Computed values

## L12 Al₃Sc
PBEsol results
second-order elastic constant C44: 76.05 GPa
Poisson's ratio νH in the Hill approximation: 0.183
isotropic aggregate VP: 7.827 km s⁻¹
transverse elastic wave velocity in the polycrystal: 4.874 km s⁻¹
Debye temperature from elastic constants: 624.1 K
observed: Poisson's ratio = 0.22 (L1_2, 298 K)

## HgS₃Zn₂ (I4̄m2, #119)
PET-OMat-S (machine-learned potential) results
second-order elastic constant C44: 36.68 GPa
Poisson's ratio νH in the Hill approximation: 0.312
isotropic aggregate VP: 4.244 km s⁻¹
transverse elastic wave velocity in the polycrystal: 2.220 km s⁻¹
Debye temperature from elastic constants: 262.9 K

## alpha-Cr, under an applied pressure of 6 GPa
PBEsol results
second-order elastic constant C44: 107.9 GPa
Poisson's ratio νH in the Hill approximation: 0.308
isotropic aggregate VP: 7.883 km s⁻¹
transverse elastic wave velocity in the polycrystal: 4.154 km s⁻¹
Debye temperature from elastic constants: 623.8 K
observed: Cr (Im-3m) at ambient pressure: Poisson's ratio = 0.21 (293 K), longitudinal speed of sound = 6608 m/s (293 K), transverse speed of sound = 4.03 km/s (isotropic), Debye temperature = 630 K (low-temperature value); Cr (bcc, Im-3m) at ambient pressure: C44 = 99 GPa (298 K)

## 4H-Ge
PBEsol results
second-order elastic constant C44: 39.41 GPa
Poisson's ratio νH in the Hill approximation: 0.217
Vickers hardness HV from an empirical formula: 6.846 GPa
isotropic aggregate VP: 4.869 km s⁻¹
transverse elastic wave velocity in the polycrystal: 2.928 km s⁻¹
Debye temperature from elastic constants: 340.0 K
observed: Ge (Fd-3m): Poisson's ratio = 0.207 (isotropic average of measured elastic constants), Vickers hardness = 7.5 GPa (single crystal, 300 K), longitudinal speed of sound = 5.32 km/s; Ge (cubic, Fd-3m): transverse speed of sound = 3.2 km/s; Ge (diamond, Fd-3m): Debye temperature = 370 K (0 K)